Computed values

formula	space group	system	theory	remark	result	measured
hexagonal BN	P-6m2, no. 187	2D sheet, N = 3 layers	rev-vdW-DF2	-	energy of cleavage 0.38 J m⁻²	-
monoclinic Mn2Fe2Co	C2/m, no. 12	-	DFT-PBEsol	-	cell parameter a 11.57 angstrom; cell parameter along the b axis 3.891 angstrom; unit cell dimension c 2.399 angstrom; mass density 8.688 g/cm³; ⟨d_NN⟩ 2.388 angstrom; β (conventional cell) 97.06 deg	-
orthorhombic ordered Mg0.8Cd0.2O	Immm, no. 71	-	DFT-PBE	-	harmonic mean of the directional hole effective masses 1.849 m₀; Hill shear modulus 90.36 GPa; Young's modulus (Voigt–Reuss–Hill average) 224.4 GPa; ν_H 0.242; v_L (polycrystal) 7.616 km s⁻¹	-
Ru	-	(0001)-oriented slab, ~8 Å thick, outermost Ru replaced by Fe	DFT-PBEsol	-	⟨d_NN⟩ 2.537 angstrom; thickness between the outermost atoms 6.102 angstrom; nearest-neighbour distance from a substitution site to the rest of the slab 2.537 angstrom	-
Ti	-	(10-10) film, about 14 Å thick	DFT-PBEsol	-	WF 3.56 eV	-
RhCo	P63/mmc	-	MACE-MPA-0 (machine-learned potential)	without LO-TO splitting	highest Γ-point phonon frequency 251 1/cm	-
hexagonal NbReSi(10-10) surface	P-62m, no. 189	17.8 Å slab	RPBE	doubtful: it includes the strain energy of another functional's geometry	surface formation energy 2.51 J m⁻²	-
W4Te5Se3	-	sheet	DFT-HSE06	doubtful: it includes the strain energy of another functional's geometry	enthalpy of mixing from the two-dimensional end members WTe2 and WSe2 of the same structure type -0.293 meV per atom	-
TaMoSe4	-	2D sheet	DFT-r2SCAN	-	WF 5.57 eV	-
sulphotsumoite (Bi3Te2S)	-	boron substitutional on sulfur, doped with 25% boron	DFT-r2SCAN	doubtful	total magnetic moment per cell 0.389 Bohr magnetons; max. atomic spin moment m_s 0.062 Bohr magnetons	-
2H-WTe2	P63/mmc	sheet, 3 layers	DFT-r2SCAN	-	conduction band minimum below the vacuum level 3.70 eV	-
hexagonal BAs	P6_3/mmc, no. 194	2D sheet, N = 2 layers	DFT-HSE06	-	conduction band minimum below the vacuum level 4.62 eV	-
L10 PdNi(110) surface	-	7.5 Å slab	DFT-PBEsol	-	⟨d_NN⟩ 2.527 angstrom; separation of the film's two opposite outermost atomic planes 5.726 angstrom; minimum atomic pair distance r_min 2.487 angstrom	-
Hf4Si3GeO16	P-43m	-	DFT-PBEsol	-	calculated E_g 4.90 eV	-
hcp Co	P6_3/mmc, no. 194	-	DFT-PBEsol	-	density of states within about 0.2 eV of the Fermi energy 0.887 states/eV per atom; spin polarization around the Fermi energy -64.65 %; max. atomic spin moment m_s 1.639 Bohr magnetons	ordered moment 1.72 μB (for Co, 0 K, neutron diffraction)
L10 FePt(110) surface	-	7.6 Å slab	DFT (LDA)	doubtful	spin polarization around the Fermi energy -46.22 %	-
rhombohedral Li2TaNbO6	R3, no. 146	neutral lithium vacancy defect (site 1 of 2), supercell size: 40 atoms, reference: pure elements	DFT-PBE	-	E_f 5.40 eV	-
TiCo	Pm-3m	-	DFT-PBEsol	doubtful	density of states within about 0.2 eV of the Fermi energy 1.376 states/eV per atom; ⟨v_F⟩ 3.224 10⁵ m/s; max. atomic spin moment m_s 0.000 Bohr magnetons; spin polarization around the Fermi energy 7.45 %	-
m-HfO2	-	-	PET-OMat-S+D3(BJ) (machine-learned potential)	-	atomic volume 11.5 Å³ per atom	volume 11.53 Å³/atom (diffraction)
wurtzite ZnO	P63mc	(10-10) surface, 5.6 Å film	PBEsol+D3(BJ)	-	calculated E_g 1.55 eV	bulk ZnO (adamantine, P63mc): band gap 3.3 eV (300 K)
Hf3ZrW2N6	R3	-	DFT-r2SCAN	-	density of states within about 0.4 eV of the Fermi energy 0.370 states/eV per atom	-
tetragonal CdZn2S3(100) surface	I-4m2, no. 119	7.9 Å slab	PBE+U	doubtful: it includes the strain energy of another functional's geometry	surface formation energy 0.39 J m⁻²	-
L12 Pd3Pt	Pm-3m, no. 221	-	DFT-PBE	-	Θ_D (elastic) 251.6 K	-
rhombohedral ordered HgSe0.5Te0.5	R3m, no. 160	aluminum substitutional on mercury (next to 1 Se and 3 Te), substituted fraction x = 1/14	DFT-r2SCAN	-	cell parameter a 4.506 angstrom; unit cell dimension c 22.06 angstrom; average distance from the impurity site to the 4 nearest atoms 2.584 angstrom; atomic volume change ΔΩ/Ω_0 -0.776 %	-